DFT results

α-lead difluoride by PBE -> mean atomic volume 16.4 Å3/atom [measured: volume = 16.01 Å³/atom (diffraction)]